DFT results

Hf2ZrS6, free-standing 2D crystal / DFT (LDA) / valence band maximum below the vacuum level: 6.45 eV
trigonal ordered Mg0.25Zn0.75O in #156, -1.2% biaxial strain in the (0001) plane / HSE06@PBE / computed smallest direct gap: 2.986 eV; vs observed: Mg0.25Zn0.75O (alloy, wurtzite, P63mc): band gap = 3.8 eV (film, 300 K, optical absorption)
double perovskite MgLa2TiO6, at 3 GPa / CHGNet 0.3.0 (machine-learned potential) / volume per atom: 12.3 Å^3/atom; vs observed: MgLa2TiO6 (P21/c) at ambient pressure: volume = 12.10 Å³/atom (diffraction)
trigonal ScAl5N6 in #156 / DFT (LDA) (remark: doubtful: it includes the strain energy of another functional's geometry) / formation enthalpy: -1.69 eV per atom
tetragonal TlInAs2 in #123 / DFT-PBEsol / volume per atom: 24.0 Å^3/atom
CuSn3 in C2/m, at 4 GPa / DFT-PBE / computed electronic band gap: 0.00 eV
Zn2GeSiN4 in Pc / DFT-PBEsol (remark: doubtful) / formation enthalpy: -0.63 eV per atom
LiAu in R-3m / DFT-PBEsol / formation enthalpy: -0.38 eV per atom
hexagonal AlB2 in #191 / DFT (r2SCAN) (remark: without LO-TO splitting) / ω_max(Γ): 1001 1/cm; vs observed: highest zone-centre phonon = 980 cm⁻¹ (hexagonal AlB2-type, Raman scattering)
tetragonal V2H in #141, -3% biaxial strain in the (001) plane / DFT (r2SCAN) / ε_⊥ (normal to the (001) plane): 2.151 %
PbSnBr6 in P312 / r²SCAN+D3(BJ) (remark: without LO-TO splitting) / ω_max(Γ): 203 1/cm
trigonal ordered Cd0.25Mg0.75S in #156 / HSE06@PBE / computed electronic band gap: 3.18 eV
HfZrS2Se2 in C2 / PW91 / computed smallest direct gap: 1.978 eV
tetragonal In2GaSb3 in #119 / PET-OMat-S+D3(BJ) (machine-learned potential) / G_H: 20.53 GPa / Hill-averaged Young's modulus: 53.35 GPa / stiffness matrix element C11: 76.15 GPa / stiffness matrix element C12: 21.89 GPa / stiffness matrix element C13: 35.71 GPa / stiffness matrix element C33: 60.37 GPa
GaTe, free-standing 2D crystal, +3% uniaxial strain in its plane, at right angles to a shortest lattice vector, other dimensions held / PBEsol+D3(BJ) (remark: without LO-TO splitting) / ω_max(Γ): 297 1/cm
Ca2ZrHfO6 in P4/mmm / DFT-PBE / G_H: 88.53 GPa / Hill-averaged Young's modulus: 224.6 GPa / stiffness matrix element C11: 273.3 GPa / stiffness matrix element C12: 139.9 GPa / stiffness matrix element C13: 71.52 GPa
hexagonal WSi2 in #180 / DFT (r2SCAN) / computed electronic band gap: 0.15 eV; vs observed: WSi2 (hexagonal, P6222): band gap = 0.4 eV (film, resistivity vs temperature)
rhombohedral CaIn2ZrO6 in #155 / mBJ / m_e*: 1.18 m_0
tetragonal MgSn3O4 in #99 / DFT-PBEsol (remark: doubtful: it includes the strain energy of another functional's geometry) / formation enthalpy: -1.48 eV per atom
tetragonal PrAu2Al2 in #129, -1.5% biaxial strain in the (110) plane / DFT-PBEsol / ε_⊥ (normal to the (110) plane): 1.679 %
ReO3-type AlF3, -2% biaxial strain in the (001) plane / WC (remark: doubtful) / direction-averaged hole mass m_h (harmonic mean): 2.259 m_0
hexagonal La4MgOS6 in #186, +3% uniaxial strain along [0001] / DFT (r2SCAN) / computed smallest direct gap: 3.198 eV
hexagonal ordered MnSe0.5Te0.5 in #187, -1.6% biaxial strain in the (0001) plane / DFT (r2SCAN) / largest local magnetic moment (spin contribution): 4.228 μB
tetragonal SnCdO2 in #99, on the lattice of SnMgO2 / DFT (LDA) / m_e*: 0.31 m_0